Computed values

compound  space group  method  result  experiment
Au2In  Cmc2_1  DFT-r2SCAN  ⟨V_Bader⟩(Au) 21.5 Å3; ⟨V_Bader⟩(In) 17.2 Å3  -
Nb2Mo8Ga  C2/m  DFT-r2SCAN  Ga 4p orbital occupancy per atom 2.3; occupied Ga 4p band centre relative to EF -3.36 eV  -
AcSiS3  P21/c  r2SCAN+rVV10 shifted to the HSE06 gap  optical absorption edge at 1 μm⁻¹ (direct transitions only) 3.89 eV; computed offset of the absorption onset above the band gap 0.24 eV; optical absorption edge at 10 μm⁻¹ (direct transitions only) 4.52 eV; optical absorption coefficient for vertical transitions at a wavelength of 589 nm 0.00 per μm; limiting efficiency of a 0.5-micrometre-thick solar cell based on the direct absorption spectrum 0.1 %  -
LaNiAl4  Cmcm  DFT-r2SCAN  Al 3p orbital occupancy per atom 2.1; occupied Al 3p band centre relative to EF -3.26 eV  -
Ca2YMg6  P6/mmm  DFT-r2SCAN  ε2 at 3 eV excluding the intraband (Drude) term 5.5; ε2 at 5 eV excluding the intraband (Drude) term 3.1  -
Na3Hg2  P42/mnm  DFT-r2SCAN  cell volume per atom 27.5 Å³/atom  volume = 28.31 Å³/atom (diffraction)
Sc5HfN4  C2/m  DFT-r2SCAN  ε1 at 633 nm -1.6; imaginary part of the relative permittivity at 633 nm 11  -
BaAgVS4  P2_1/m  r2SCAN+rVV10  Ag 4d orbital occupancy per atom 9.8; occupied Ag 4d band centre relative to the VBM -3.28 eV; Ba 5p orbital occupancy per atom 6.0; occupied Ba 5p band centre relative to the VBM -12.70 eV; V 3d orbital occupancy per atom 3.8; occupied V 3d band centre relative to the VBM -2.83 eV  -
BiInWO6  P-31c  DFT-r2SCAN  In quadrupolar coupling constant CQ (absolute value) 95.2 MHz; In NQR frequency ν_NQR (highest line) 15.9 MHz; electric field gradient Vzz at W 6.46 ×10²¹ V/m²; EFG asymmetry (W) 0.00; electric field gradient Vzz at O -3.59 ×10²¹ V/m²; EFG asymmetry (O) 0.68  -
KCaFeBr5  C2/c  r2SCAN+U+rVV10  K 3p orbital occupancy per atom 6.0; occupied K 3p band centre relative to the VBM -12.47 eV; Fe 3d orbital occupancy per atom 6.2; occupied Fe 3d band centre relative to the VBM -3.63 eV; Br 4p orbital occupancy per atom 5.7; occupied Br 4p band centre relative to the VBM -1.79 eV  -
NiRuZnGe  Pmmm  DFT-r2SCAN  ε2 at 3 eV excluding the intraband (Drude) term 11; ε2 at 5 eV excluding the intraband (Drude) term 8.7  -
AgInTeS  I212121  r2SCAN+rVV10  average Ag Bader charge 0.31 e; average In Bader charge 1.07 e; average Te Bader charge -0.49 e; average S Bader charge -0.89 e  -
WMo2S6  P3m1  r2SCAN+rVV10  electron effective mass 0.74 m_0  -
AuS  C2/m  r2SCAN+rVV10  band gap pressure coefficient -84.5 meV/GPa; computed bandgap volume deformation potential αV 2.77 eV; computed hydrostatic deformation potential of the lowest direct gap (dE/d ln V) 0.26 eV; bulk modulus of elasticity 32.8 GPa  -
ScHf2TiN4  P2/m  DFT-r2SCAN  net magnetization 0.00 μ_B/atom  -
V3Cr2B6  Cmmm  DFT-r2SCAN  CIE L* 77; a* 0.00; CIELAB b* 6; C* 6  -
Sc2VAuN  P4/mmm  DFT-r2SCAN  minimum vanadium–nitrogen bond distance d_min 1.96 Å; minimum scandium–nitrogen bond distance d_min 2.23 Å; minimum scandium–gold bond distance d_min 2.96 Å  -
Ni5GaSb  P4/mmm  DFT-r2SCAN  density of states at the Fermi level 0.34 per eV per atom  -
YNbO4  I4_1/amd  DFT-HSE06  computed band gap 5.69 eV  YNbO4 (monoclinic fergusonite, C2/c): band gap = 4.56 eV (powder, 300 K, diffuse reflectance)
ordered Hf0.5Ti0.5As  P6_3mc  DFT-r2SCAN  Ti quadrupolar coupling constant CQ (absolute value) 11.8 MHz; Ti NQR frequency ν_NQR (highest line) 2.54 MHz  -
Sc6MnAl2  P-62m  DFT-r2SCAN  ⟨V_Bader⟩(Sc) 14.7 Å3; ⟨V_Bader⟩(Mn) 35.7 Å3; ⟨V_Bader⟩(Al) 35.6 Å3  -
Ba2Nd2Co4O11  P2/m  r2SCAN+U  bulk modulus B0 145 GPa  -
NpCuAs2  P4/nmm  DFT-r2SCAN  ⟨V_Bader⟩(Np) 20.6 Å3; ⟨V_Bader⟩(Cu) 12.7 Å3; ⟨V_Bader⟩(As) 21.9 Å3  -
IrAgGa4  Cmmm  DFT-r2SCAN  Ir 5d PDOS at EF (states/eV/Ir atom) 0.22; Ag 4d PDOS at EF (states/eV/Ag atom) 0.045; Ga 4s PDOS at EF (states/eV/Ga atom) 0.037; Ga 4p PDOS at EF (states/eV/Ga atom) 0.23  -